Relaxed structures from a DFT study of Co on Ti's site in TiO2 (I41/amd)

They can include metastable forms and reference structures, such as a clean host or a free molecule. Learned potentials proposed many of the starting structures, and made any amorphous part.

A periodic cell (CoO48Ti23, net moment 1 μB), relaxed in DD-RSH-CAM with forces of up to 0.13 eV/Å left:
72
Lattice="0 0 9.58 -7.5551 7.5551 0 -9.4438 -1.8888 4.79" pbc="T T T"
Ti -3.764 2.825 1.17
Ti -7.559 6.626 1.235
O -5.668 2.829 1.618
O -9.45 6.606 1.634
O -3.753 2.823 3.131
O -7.547 2.82 3.168
O -11.332 6.592 3.165
O -7.56 6.593 3.175
Ti -5.671 -0.951 3.59
Ti -5.664 2.833 3.575
Ti -9.445 2.855 3.63
Ti -9.457 6.622 3.611
O -5.655 0.944 4.007
O -1.895 0.933 4.015
O -13.214 4.717 4.017
O -9.441 4.697 4.042
O -5.654 4.717 4.016
O -9.453 0.932 4.089
O -13.235 2.832 5.548
O -5.655 2.836 5.548
O -9.44 -0.937 5.6
O -5.679 -0.949 5.551
O -9.436 2.819 5.589
O -9.442 6.606 5.561
Co -9.447 0.929 5.972
Ti -5.692 0.949 5.964
Ti -1.895 0.935 5.989
Ti -13.22 4.717 5.985
Ti -9.436 4.687 6.017
Ti -5.665 4.717 5.989
O -3.778 0.946 6.41
O -11.32 0.972 6.38
O -7.566 0.981 6.382
O -15.108 4.716 6.426
O -11.336 4.721 6.422
O -7.548 4.722 6.425
O -9.445 0.888 7.896
O -5.688 0.928 7.926
O -1.895 0.933 7.957
O -13.219 4.707 7.96
O -9.436 4.721 7.96
O -5.666 4.719 7.957
Ti -11.327 0.944 8.35
Ti -7.562 0.929 8.347
Ti -3.78 0.932 8.364
Ti -15.102 4.716 8.388
Ti -11.339 4.715 8.386
Ti -7.545 4.7 8.401
O -7.549 -0.95 8.805
O -11.31 2.823 8.805
O -7.561 2.831 8.803
O -3.782 2.822 8.795
O -11.337 6.603 8.808
O -7.55 6.628 8.84
O -11.323 0.937 10.328
O -7.574 0.941 10.326
O -3.779 0.936 10.339
O -15.115 4.72 10.349
O -11.333 4.713 10.346
O -7.562 4.715 10.354
Ti -7.559 -0.937 10.775
Ti -11.32 2.813 10.777
Ti -7.558 2.829 10.781
Ti -11.33 6.605 10.775
O -9.445 -0.933 11.228
O -5.671 -0.939 11.205
O -13.215 2.831 11.207
O -9.442 2.817 11.228
O -7.557 -0.946 12.747
O -11.328 2.816 12.75
Ti -9.443 -0.978 13.193
Ti -13.216 2.833 13.168

A periodic cell (CoO48Ti23, net moment 5 μB), relaxed in DD-RSH-CAM with forces of up to 0.15 eV/Å left:
72
Lattice="0 0 9.58 -7.5551 7.5551 0 -9.4438 -1.8888 4.79" pbc="T T T"
Ti -3.76 2.825 1.206
Ti -7.555 6.619 1.226
O -5.689 2.827 1.646
O -9.447 6.62 1.627
O -7.578 2.789 3.185
O -3.789 2.833 3.177
O -11.334 6.618 3.165
O -7.557 6.625 3.163
Ti -5.66 -0.943 3.6
Ti -5.658 2.82 3.596
Ti -9.449 2.997 3.576
Ti -9.454 6.679 3.598
O -9.443 0.935 3.918
O -5.667 0.937 4.023
O -1.898 0.958 4.022
O -13.216 4.716 4.016
O -5.683 4.715 4.018
O -9.442 4.766 4
O -9.441 -0.967 5.514
O -9.449 2.847 5.513
O -5.654 -0.955 5.557
O -13.244 2.834 5.557
O -5.649 2.834 5.563
O -9.454 6.614 5.556
Co -9.445 0.92 6.001
Ti -5.687 0.942 5.996
Ti -1.896 0.948 5.996
Ti -13.22 4.716 5.986
Ti -9.442 4.695 6.014
Ti -5.66 4.713 5.986
O -7.503 0.94 6.414
O -3.755 0.946 6.434
O -11.386 0.95 6.414
O -15.11 4.721 6.421
O -11.334 4.72 6.42
O -7.551 4.71 6.417
O -9.443 0.933 7.963
O -5.654 0.928 7.966
O -1.865 0.969 7.973
O -13.22 4.713 7.958
O -9.44 4.688 7.952
O -5.663 4.696 7.955
Ti -7.572 0.915 8.356
Ti -3.787 0.948 8.385
Ti -11.317 0.966 8.355
Ti -7.545 4.643 8.385
Ti -15.104 4.709 8.386
Ti -11.34 4.725 8.386
O -7.541 -0.956 8.812
O -11.336 2.834 8.813
O -7.54 2.808 8.813
O -3.768 2.829 8.814
O -11.307 6.607 8.808
O -7.55 6.555 8.792
O -15.1 4.713 10.348
O -11.349 4.722 10.348
O -7.551 4.709 10.347
O -11.312 0.947 10.355
O -7.583 0.933 10.355
O -3.801 0.935 10.353
Ti -7.552 -0.939 10.771
Ti -11.329 2.817 10.773
Ti -7.552 2.818 10.789
Ti -11.336 6.609 10.775
O -9.439 -1.004 11.195
O -5.675 -0.95 11.214
O -13.213 2.836 11.216
O -9.449 2.887 11.195
O -7.564 -0.926 12.759
O -11.321 2.797 12.76
Ti -9.438 -1.122 13.144
Ti -13.226 2.822 13.179
